Q: What does r2SCAN+U give for lanthanum manganite [P63cm, no. 185]?
A: The ΔE_f is -2.90 eV/atom.
Experimentally, LaMnO3 (Pnma) has a formation enthalpy of -1425 kJ/mol (298.15 K, experimental standard enthalpy).

Task: estimate the r2SCAN result for Mn7Cu2Ga3 [Immm, no. 71].
Answer: ΔE_f -0.13 eV/atom

Task: estimate the r2SCAN result for MnSiN2 [I-42d].
Answer: density 4.36 g/cm^3, energy above the convex hull of competing phases -55 meV per atom and E_coh 5.42 eV/atom
Experimentally, MnSiN2 (β-NaFeO2 type, Pna21) has a density of 4.22 g/cm³ (directly measured, not X-ray).

Q: What does r2SCAN+rVV10 give for SrPb2 [P-3m1, no. 164]?
A: The density is 8.11 g/cm^3, the energy above the convex hull of competing phases is 39 meV per atom and the E_coh is 3.23 eV/atom.